crystal & space group & system & functional & remark & result & lab value \\
\hline
GeHfO4 & Cmmm & (100)-oriented surface, 6.6-Å-thick slab & PBE & - & electron affinity 6.32 eV & - \\
Bi3Cs12Sb & Pm-3m & - & PBE & doubtful: the gap is so narrow that the bands may be inverted & mean electron mass 0.11 electron masses & - \\
Au4Cu & R-3m & - & SevenNet-l3i5 (machine-learned potential) & - & volume 17.1 Å³ per atom & - \\
Al9Nb2Ti & C2/m & (100)-oriented surface, 20.4-Å-thick slab & LDA & - & mean distance to the nearest neighbour 2.659 Å; distance between the film's outermost nuclei 18.54 Å; shortest distance between two atoms 2.593 Å & - \\
CdHgSSe & R3m & (11-20) surface, 4.2 Å film & PBE+D3 & - & ionization potential 5.72 eV & - \\
Co2CuNi2Pd3 & Pmm2 & - & SevenNet-l3i5 (machine-learned potential) & - & energy of formation -0.01 eV per atom & - \\
In4NP2As & R3m & - & PBE & - & calculated band gap 0.00 eV & - \\
InTe & P-6m2 & nanosheet, 3 monolayers & HSE06+D3(BJ) & - & calculated band gap 1.29 eV & InTe (P63/mmc): band gap 1.8 eV (film, 2 layers, scanning tunnelling spectroscopy) \\
TiMo & Cmmm & - & PBEsol & - & lattice constant a 3.132 Å; lattice constant b 4.627 Å; lattice constant c 4.249 Å; density 7.756 g/cm³; mean distance to the nearest neighbour 2.639 Å; shortest distance between two atoms 2.639 Å & - \\
S2Se4Sn3 & Cm & - & r²SCAN+D3(BJ) & doubtful: it includes the strain energy of another functional's geometry & energy of formation -0.49 eV per atom & - \\
Cu3Pt & Pm-3m & (111) surface, 10.6 Å film & MEAM (force field) & - & surface energy 1.38 J/m² & - \\
BaCaO6Zr2 & Amm2 & - & PBEsol & - & mean electron mass 0.65 electron masses & - \\
SSeZr & P3m1 & nanosheet, 2 monolayers & LDA & doubtful & ionization potential 5.99 eV & - \\
rock-salt FLi & - & Zn incorporated on the Li sublattice (ZnLi), sublattice concentration 1/27 & PBEsol & - & net spin moment of the cell 1 μB; largest spin moment on one atom 0.216 μB & - \\
Zn2SSe & P3m1 & (11-20) surface, 7.8 Å film & PBEsol+D3(BJ) & - & electron affinity 3.59 eV & - \\
Al3As4Ga & P-43m & - & r2SCAN & doubtful: it includes the strain energy of another functional's geometry & energy of mixing from AlAs and GaAs in the F-43m structure 2.515 meV/atom & - \\